Computed values

DFT (PBE) gives TiTaNi4 in F-43m a magnetic moment of 0.1 μB/atom.

PBE+D3(BJ) predicts that S3Se5W4 in Cm (Cm site ordering, fraction of unlike pairs = 45%) has a volume of 19 Å³/atom.

DFT (PBE) gives HfO2 in Pca21 a formation energy of -3.5 eV/atom. Measurements on HfO2 (phase not stated) find a formation enthalpy of -271.5 kcal/mol, or -3.924 eV/atom (298 K).

DFT-LDA gives AlCl4Cu in P2/m (uniaxial [100] strain of +2.4%, laterally clamped) (remark: doubtful) a hole mass (harmonic mean over directions) of 4.536 m_e.

DFT (PBE) predicts that AsCd in Fm-3m has a formation energy of 0.1 eV/atom.

DFT (PBEsol) gives Br6CsRbSn2 in P4/mmm ((100) plane strained biaxially by +3%, remaining dimensions unchanged) a calculated band gap of 0.6 eV.

AM05 gives Ba2CaO9Ti3 in Cmmm (sheared by +1.2% between the [001] and [100] axes) (remark: doubtful: the result may have an error that comes from the set-up or the analysis) an electron effective mass of 0.55 m_e.

DFT (PBE) gives BiMn in P63/mmc (ferromagnetic) a volume of 23 Å³/atom. In experiments on BiMn (P63/mmc), the volume is 24.50 Å³/atom (diffraction).

DFT (PBE) predicts that PbCaHf2O6 in P4/mmm (at 6 GPa) has an electron effective mass of 0.62 m_e.

DFT (PBEsol) gives HfMoN3Ru in I4mm (under 16 GPa pressure) a calculated band gap of 0.0 eV.

DFT (PBE) gives Fe2NiRh in P4/mmm (uniaxial [001] strain of +1.5%, laterally clamped) a density of states within about 0.2 eV of the Fermi level of 1.087 states/eV per atom, a spin polarisation near the Fermi level of -75.16 %, a largest spin moment on one atom of 3.184 μB, an energy relative to the unstrained cell of 2.287 meV/atom and a uniaxial stress, positive in tension of 3.931 GPa.

PET-OMAD-S+D3(BJ) (machine-learned potential) gives Al4GaN6Y in Cm a lowest optical phonon at the zone centre (negative if imaginary) of 106.8 cm⁻¹.